DFT results

Hf3Cu2Zn3 (P-62m), Cd substituting for Cu, 1 in 6 / r²SCAN+rVV10 / density of states within about 0.4 eV of the Fermi energy 0.655 states/eV per atom
Ga3NP2 (Imm2), (010) surface, 10.9 Å film / r²SCAN / electron affinity χ 4.73 eV
In2V2O7 (C2/m), Pb substituting for In, 25% Pb / PBEsol / lattice parameter a 6.448 Å / unit-cell parameter b 9.287 Å / cell parameter along the c axis 5.163 Å / mean distance between the dopant and its 6 nearest neighbours 2.402 Å / lattice volume change on a per-atom basis 4.008 %
tetragonal CuPdHf (P4/mmm, No. 123) / MACE-MPA-0 (machine-learned potential) / VRH shear modulus G 59.54 GPa / E_VRH 156.6 GPa / elastic tensor component C11 182.7 GPa / elastic tensor component C12 133.2 GPa / elastic tensor component C13 96.27 GPa / elastic tensor component C33 258.3 GPa
Sr2Ta2O7 (C2/m) / HSE06 / calculated widest DOS gap near the Fermi level E_F 6.154 eV / calculated highest occupied to lowest unoccupied eigenvalue gap 6.154 eV [experiment: Sr2Ta2O7 (Cmcm): band gap = 4.6 eV]
Ba4Ag3Cu (Pmm2), neutral Ba vacancy (next to 3 Ag and 4 Cu), 32-atom cell / HSE12 / density of states within about 0.4 eV of the Fermi energy 0.571 states/eV per atom
Mg3Y3Cu2Ga (P31m), neutral Ga-on-Mg antisite, 27-atom cell / PBEsol / density of states within about 0.4 eV of the Fermi energy 0.685 states/eV per atom
Mg2ScZn (P4mm) / r²SCAN / density of states within about 0.4 eV of the Fermi energy 0.622 states/eV per atom